According to r²SCAN+rVV10, Ba2IrPtGa2 in P-6m2 has a cell volume per atom of 25.9 Å³ per atom. At the DFT (r2SCAN) level, VW2B4 in P42/mmc shows a cell volume per atom of 9.3 Å³ per atom. According to r²SCAN+rVV10, NbMoO5Cl in P21 has a cell volume per atom of 16.1 Å³ per atom. At the r²SCAN+rVV10 level, MgTeO4 in P2/c shows a cell volume per atom of 10.9 Å³ per atom. According to DFT (r2SCAN), Si5O9Br2 in R3m has a cell volume per atom of 21.8 Å³ per atom. At the r²SCAN+rVV10 level, LaAu2 in Imma shows a cell volume per atom of 23.5 Å³ per atom. At the r²SCAN+rVV10 level, TaReO6 in C2 shows a cell volume per atom of 13.2 Å³ per atom. According to r²SCAN+rVV10, AcSnI in C2/m has a cell volume per atom of 39.7 Å³ per atom. According to DFT (r2SCAN), calcium thiosilicate in Fd-3m has a cell volume per atom of 22.5 Å³ per atom. According to r²SCAN+rVV10, Li2ThBi2 in P-3m1 has a cell volume per atom of 28.2 Å³ per atom. At the DFT (PBE) level, CsCu2S2 in I4/mmm shows a cell volume per atom of 22.1 Å³ per atom. Experiment gives LaMg3 (Fm-3m) a volume of 26.29 Å³/atom (diffraction). According to r²SCAN+rVV10, LaMg3 in Fm-3m has a cell volume per atom of 26.1 Å³ per atom. At the DFT (r2SCAN) level, Na3PO4 in R3c shows a cell volume per atom of 12.6 Å³ per atom. According to DFT (r2SCAN), CuAl3Te5 in P1 has a cell volume per atom of 30.1 Å³ per atom. According to r²SCAN+rVV10, KBaSb in P63/mmc has a cell volume per atom of 38.2 Å³ per atom. According to r²SCAN+rVV10, silver tetrabromomercurate in Fd-3m has a cell volume per atom of 28.3 Å³ per atom. At the DFT (r2SCAN) level, Sb(PO4)F2 in P4/n shows a cell volume per atom of 16.3 Å³ per atom. At the DFT (r2SCAN) level, Pd4Se in P-421c shows a cell volume per atom of 15.8 Å³ per atom. According to r²SCAN+rVV10, indium oxychloride in P4/nmm has a cell volume per atom of 15.5 Å³ per atom. At the r²SCAN+rVV10 level, GaAlI4 in I-4 shows a cell volume per atom of 41.1 Å³ per atom. According to DFT (r2SCAN), Cu4Hg2Cd5S9 in C2 has a cell volume per atom of 22.2 Å³ per atom. According to DFT (r2SCAN), CsTeF5 in Pnma has a cell volume per atom of 19.0 Å³ per atom. At the r²SCAN+rVV10 level, Tl2CuAlS3 in Cm shows a cell volume per atom of 23.9 Å³ per atom. At the DFT (r2SCAN) level, Y2Zr3C4 in P-3m1 shows a cell volume per atom of 16.2 Å³ per atom.